We ran r2SCANh on Rb2SbSeCl5 in I4mm and found that its computed minimum vertical band gap is 1.094 eV and its median optical excitation energy is 8.493 eV. When Sr₂IrCoSi₂ in P4̄m2, tetragonal is calculated with MS-PBEl, the volume is 24 A^3/atom. When MgScAlTe₄ in I4̄, tetragonal (uniaxial [110] strain of -0.5%) is calculated with HSE06, the computed minimum vertical band gap is 2.482 eV, the ΔE vs. the undeformed cell is 0.099 meV atom⁻¹ and the stress along the uniaxial loading direction (positive for tension) is -0.179 GPa. When S₂As₂O₉ in P2₁/c, monoclinic is calculated with r2SCAN+D3(BJ)+SOC, the volume is 14 A^3/atom. Measurements on it find a volume of 14.13 Å³/atom (diffraction). When AlB2N2P in P3m1 is calculated with HSE06, the computed minimum vertical band gap is 2.266 eV and the median optical excitation energy is 8.831 eV. When Fe2Sb3 in R-3c (-1.5% biaxial strain in the (0001) plane) is calculated with PBEsol+SOC, the average DOS within approximately ±0.2 eV of the Fermi level is 0.747 states/eV per atom, the max. atomic spin moment m_s is 0.491 Bohr magnetons and the maximum absolute m_orb over all atomic sites is 0.023 Bohr magnetons. We ran r2SCAN on MgGeO3 in Pbca (-1.5% biaxial strain in the (001) plane) and found that its min. optical phonon freq. at Γ (imag. as negative) is 59.00 cm⁻¹. When SbAs₃Se₆ in P2₁/m, monoclinic (uniaxial [100] strain of +0.8%) is calculated with r2SCAN+D3(BJ), the hole effective mass m_h* harmonically averaged over directions is 0.518 m_e, the ΔE vs. the undeformed cell is 0.131 meV atom⁻¹ and the stress along the uniaxial loading direction (positive for tension) is 0.227 GPa. When Ga3Al5As8 in Cm (+0.75% uniaxial strain along [001]) is calculated with HSE06@PBE, the computed minimum vertical band gap is 1.765 eV. We ran PBEsol on Nb₄WMo₃ in I4/mmm, tetragonal (42% unlike-species pairs, I4/mmm ordering) and found that its volume is 16 A^3/atom. We ran MS0 on Pt3Pb3Se5Te in P3m1 and found that its average DOS within approximately ±0.4 eV of the Fermi level is 0.435 states/eV per atom. When TaPt₂Al₃ in P4/mmm, tetragonal is calculated with PBEsol, the average DOS within approximately ±0.2 eV of the Fermi level is 0.400 states/eV per atom. When GaAsO4 in C2/m is calculated with CHGNet 0.3.0+D3(BJ) (machine-learned potential) (remark: doubtful: it relaxed to a cell whose proportions differ from the given one's by over 8%; without LO-TO splitting), the highest Γ-point phonon frequency is 894 cm⁻¹. When Ni₃Au₂AgGa₂ in Amm2, orthorhombic is calculated with r2SCAN, the E_form is 0.0 eV per atom. We ran LDA on Mg₂Y₃Tl in P3̄m1, trigonal and found that its volume is 25 A^3/atom. When LiNbO3-type zinc metastannate in R3c, rhombohedral (uniaxial [11̄00] strain of +1.2%) is calculated with DSH, the computed VBM–CBM gap is 4.0 eV. Experiment gives unstrained ZnSnO3 (R3c) a band gap of 3.4 eV.